First-principles data

Crystal; Space group; Case; Method; Remark; Result; lab value
PbCd4Se5; Imm2; -; GGA-PBEsol; -; atomic volume 30.1 Å³/atom; -
Sc2C; P-3m1, #164; -1.5% isotropic strain within the (0001) plane; r²SCAN; -; strain component in the direction normal to (0001) 0.278 %; -
C14H22Cl2Cu2N4O2; P-1, #2; 6 GPa; r²SCAN+D3(BJ); -; atomic volume 7.5 Å³/atom; C14H22Cl2Cu2N4O2 (P-1) at ambient pressure: volume = 9.98 Å³/atom (293 K, diffraction)
CrRuFeGa; F-43m, #216; -; r²SCAN; doubtful: two programs disagree under PBEsol; optical extinction coefficient at a wavelength of 589 nm 3.907; -
RaAgSF; P4/nmm, #129; uniaxial strain ∥ [001]: +3%; HSE; -; ⟨ε⊥⟩ -0.943 %; -
CoRu2Cu; P4/mmm; -; rSCAN; doubtful: it includes the strain energy of another functional's geometry; formation energy 0.30 eV atom⁻¹; -
BeCdHgSe3; P3m1, #156; -0.5% isotropic strain within the (0001) plane; GGA-PBEsol; doubtful: the gap is so narrow that the bands may be inverted; CBM effective mass 0.04 m_e; -
TiNb5Ga2C2; Amm2, #38; at the lattice parameters of Zr5TiGa2C2; r²SCAN; -; bulk modulus B0 63 GPa; -
CoPtNi2Al4; I4mm, #107; -; r²SCAN; -; bulk modulus B0 186 GPa; -
Ti3Se4; C2/m, #12; -; GGA-PBEsol; -; "smallest first-neighbour distance of selenium 2.515 Å; longest Se bond length in the first coordination shell 2.716 Å"; -
Ag3ZrF7; R3m, #160; -; HSE; doubtful; direction-averaged hole mass mh (harmonic mean) 4.210 m_e; -
NpCuPO; P4/nmm, #129; -; rMS-RPBEl; -; net magnetization 0.76 μB/atom; -
Ti3Au2In; P4/mmm, #123; -; r²SCAN; doubtful; largest on-site spin moment 0.749 μB; -
ordered Hg0.6Zn0.4S0.2Te0.8; R3m, #160; -; MS1; doubtful: it includes the strain energy of another functional's geometry; formation energy -0.28 eV atom⁻¹; -
Rb2CdSnTe4; I-42m, #121; -; GGA-PBEsol; doubtful; static εr 11.4; -
NaLiZnS2; P3m1, #156; -0.75% isotropic strain within the (0001) plane; HSE; -; "length of lattice vector a 3.928 Å; lattice parameter c 6.828 Å; mass per unit volume 2.902 g/cm3; mean nearest-neighbor separation 2.442 Å; smallest first-neighbour distance of sulfur 2.320 Å; longest S bond length in the first coordination shell 2.582 Å"; unstrained NaLiZnS2 (P-3m1): density = 2.885 g/cm³ (calculated from X-ray cell)
Ca2TeF2; P-3m1; -1.5% biaxial strain in the (11-20) plane, other dimensions held; DD-r²SCANH; -; theoretical VBM–CBM gap 3.27 eV; -
Ru4IrCo; P3m1, #156; ε = -2.4% along [11-20], all other strain components zero; GGA-PBEsol; -; "electronic DOS in a window of about ±0.2 eV centered on the Fermi energy 0.867 states/eV per atom; degree of spin polarisation around EF -3.55 %; largest on-site spin moment 1.195 μB; strain energy 15.75 meV per atom; σ_uniaxial (tensile > 0) -16.47 GPa"; -
ZnIn4P4Se; R3m, #160; +1.6% isotropic strain within the (0001) plane; GGA-PBEsol; -; "direction-averaged hole mass mh (harmonic mean) 0.124 m_e; strain energy 5.142 meV per atom; half-trace of the in-plane stress tensor (compression negative) 2.067 GPa"; -
Ag9Zn; P4/m, #83; -; SevenNet-0 (machine-learned potential); -; lowest q = 0 optical phonon frequency ν_opt (minus sign if imaginary) 60.09 cm⁻¹; -
Lu2Sc6SbAs7; Imm2; -; r²SCAN; -; atomic volume 21.8 Å³/atom; -
Ga7As6Sb; R3m; +3% biaxial strain in the (0001) plane; HSE; -; theoretical VBM–CBM gap 0.32 eV; -
AuAgCl6; P312, #149; -; LDA; -; theoretical smallest valence-to-conduction band gap at the same k-point 0.424 eV; -
ordered Rb0.5K0.5LiCdTe2; C222, #21; -; HSE; -; formation energy -1.00 eV atom⁻¹; -
CsZn4P3; R-3m, #166; -; GGA-PBEsol; -; "elastic stiffness c33 94.32 GPa; elastic stiffness c44 26.81 GPa; isotropic Poisson ratio (VRH) 0.248; longitudinal wave speed cL in a polycrystal 4.551 km s⁻¹; shear sound speed (polycrystalline) 2.635 km s⁻¹; Debye characteristic temperature from elastic data 316.9 K"; -
NaAgZnSnS4; I-4; +3% biaxial strain in the (100) plane, other dimensions held; PBEsol+U; -; theoretical VBM–CBM gap 0.83 eV; -
KRuO3; P21/c, #14; +1% isotropic strain within the (001) plane; HSE; doubtful: two programs disagree under PBEsol; theoretical VBM–CBM gap 2.34 eV; -
C4H12I4N2; P-1, #2; 6 GPa; DD-r²SCANH; -; theoretical smallest valence-to-conduction band gap at the same k-point 3.087 eV; -
PbZrO3; Amm2, #38; -; WC; -; CBM effective mass 0.34 m_e; -
Co2Ru2NiAg; Amm2, #38; -; SevenNet-0 (machine-learned potential); -; "modulus of rigidity (Hill average) 38.66 GPa; Hill Young's modulus EH 108.6 GPa; isotropic Poisson ratio (VRH) 0.405; longitudinal wave speed cL in a polycrystal 4.913 km s⁻¹; shear sound speed (polycrystalline) 1.965 km s⁻¹; Debye characteristic temperature from elastic data 278.7 K"; -
Fe3Ni; R-3m; -; r²SCAN; -; "length of lattice vector a 8.036 Å; lattice parameter c 2.463 Å; mass per unit volume 8.181 g/cm3; mean nearest-neighbor separation 2.461 Å; minimum pair distance r_min around Ni sites 2.461 Å"; -
Pb2Ca2SbBiSe; I4mm, #107; -; HSE; -; theoretical smallest valence-to-conduction band gap at the same k-point 0.889 eV; -